With PBEsol, we obtain for tin disulfide (SnS2) in I-42d, tetragonal a volume of 27.3 Å³ per atom.

Calculations on copper zinc germanium selenide (Cu2ZnGeSe4) in I-4, tetragonal with LDA yield a volume of 20.7 Å³ per atom. In the lab, Cu2ZnGeSe4 (I-42m) shows a volume of 21.73 Å³/atom (diffraction).

Calculations on Ge2SiN4 in Cc, monoclinic with MACE-MPA-0 (machine-learned potential) yield a volume of 11.1 Å³ per atom.

With PBEsol, we obtain for Hf2NbTi2C5 in Imm2 (+2% biaxial strain in the (001) plane) a volume of 11.4 Å³ per atom.

With PET-MAD-S 1.6 (machine-learned potential), we obtain for NbTi2Si2Ge in P2/m, monoclinic a volume of 15.5 Å³ per atom.

With PBEsol, we obtain for Mg3Al2N4 in C2/c, monoclinic (-1.5% biaxial strain in the (010) plane) a volume of 10.6 Å³ per atom.

With PBEsol, we obtain for MnCoS2 in R-3m, rhombohedral (-2% uniaxial strain along [0001]) a volume of 13.4 Å³ per atom.

With PBE, we obtain for CsSnClIBr in P4/mmm, tetragonal (+1.2% uniaxial strain along [100]) a volume of 42.8 Å³ per atom.